Simulation summary

Within optB88-vdW, Zr8Pd [I4/mmm, no. 139] (same cell size and shape as Ta8Pd) is found to have a calculated bandgap energy of 0.00 eV.

Measurements on ScPO4 (I41/amd) find an optical gap of 7.0 eV (single crystal, excitonic). ScPO4 [Cmmm, no. 65] was studied in PBEsol, where its calculated bandgap energy equals 1.21 eV.

ordered LuP0.75Sb0.25 [Cmmm, no. 65] was studied in HSE06, where its calculated bandgap energy equals 0.00 eV.

Sr2NiCuSb2 [P-6m2] was studied in HSE06, where its calculated bandgap energy equals 0.00 eV.

Experimentally, SiP (Cmc21) has a band gap of 1.71 eV. Within HSEsol, SiP [R-3m, no. 166] is found to have a calculated bandgap energy of 0.96 eV.

SrGaAlS4 [P4/nbm, no. 125] (same cell size and shape as BaGaAlS4) was studied in BLYP, where its calculated bandgap energy equals 2.50 eV.

Experiment gives KMgBi (P4/nmm) a band gap of 0.02 eV (single crystal, 5.2 K, scanning tunnelling spectroscopy). KMgBi [P4/nmm, no. 129] was studied in LDA, where its calculated bandgap energy equals 0.33 eV.

Within HSE06+D3(BJ), VSe2 [R3m, no. 160] (2 GPa) is found to have a calculated bandgap energy of 0.31 eV.

In the lab, ZrO2 (P42/nmc) shows a band gap of 5.8 eV (tetragonal). Within MN15, t-ZrO2 is found to have a calculated bandgap energy of 7.51 eV.

Within HSE06, Ba2LuAgO4 [P4/mmm, no. 123] is found to have a calculated bandgap energy of 3.01 eV.

Within r2SCAN, GeAl2O4 [Ama2, no. 40] is found to have a calculated bandgap energy of 4.59 eV.

GaPbIO6 [P312, no. 149] was studied in SCAN, where its calculated bandgap energy equals 2.06 eV.

Within PBEsol, Na2ScInBr6 [R3] is found to have a calculated bandgap energy of 2.15 eV.

When BiOF (matlockite (PbFCl) type, P4/nmm) is measured, the band gap is 3.6 eV. BiOF [R-3m, no. 166] was studied in HSE06, where its calculated bandgap energy equals 4.39 eV.

Measurements on unstrained CdP2 (phase not stated) find a band gap of 2.02 eV. Within mBJ, orthorhombic CdP2 (under biaxial strain of +2.4% in the (001) plane, other dimensions fixed) is found to have a calculated bandgap energy of 2.06 eV.

Hg3STe2 [Cmc2_1, no. 36] was studied in r2SCAN+rVV10, where its calculated bandgap energy equals 0.00 eV.

V3WSi2C2 [P3m1] (on the lattice of V3WAl2C2) was studied in HSE06, where its calculated bandgap energy equals 0.00 eV.

Experiment gives unstrained Bi2Se2Te (alloy, R-3m) a band gap of 0.25 eV (ARPES at 10-80 K). Within HSE06+D3(BJ), tetradymite-type Bi2Se2Te ((0001) plane strained biaxially by -1.5%) is found to have a calculated bandgap energy of 1.08 eV.

CsLiHfF6 [P312, no. 149] was studied in DSH, where its calculated bandgap energy equals 13.17 eV.

Within LC-ωPBE, Ba4Ge3O10 [I4/mmm] is found to have a calculated bandgap energy of 7.58 eV.

Pt7Zn [Fm-3m] was studied in HSE06, where its calculated bandgap energy equals 0.00 eV.

Ag6AsPS8 [Pm, no. 6] (-2.4% [100] uniaxial strain) was studied in DD-PBE0, where its calculated bandgap energy equals 1.79 eV.

Within LDA, In5Al2As4P3 [R3m, no. 160] (shear strain of +6.75% between the [1-100] and [0001] directions) is found to have a calculated bandgap energy of 0.19 eV.

Ca2Al2Se5 [P-3m1, no. 164] was studied in rev-vdW-DF2 (remark: doubtful: two programs disagree under rev-vdW-DF2), where its calculated bandgap energy equals 0.70 eV.

Within rVV10, ordered In0.5Ga0.5S0.25Se0.75 [Pm, no. 6] is found to have a calculated bandgap energy of 0.19 eV.

Al3PAs2 [I-4m2, no. 119] ((110) plane strained biaxially by +0.8%) was studied in HSE06, where its calculated bandgap energy equals 2.04 eV.

Ni2GeO6 [C2/m, no. 12] was studied in HSE06, where its calculated bandgap energy equals 2.73 eV.

NaAlNH [P6_3mc, no. 186] was studied in CAM-B3LYP, where its calculated bandgap energy equals 7.78 eV.

ordered In0.25Al0.75N [P3m1, no. 156] ((0001) plane strained biaxially by +1.6%) was studied in WC, where its calculated bandgap energy equals 1.56 eV.

SnZn4Se5 [Imm2, no. 44] was studied in HSE06, where its calculated bandgap energy equals 1.41 eV.

Within HSE03, Ti2HfCN2 [Imm2, no. 44] (same cell size and shape as Ti2NbCN2) is found to have a calculated bandgap energy of 0.00 eV.

Cd2HgSeTe2 [Cm, no. 8] (shear strain of +2.25% between the [001] and [010] directions) was studied in DSH, where its calculated bandgap energy equals 1.01 eV.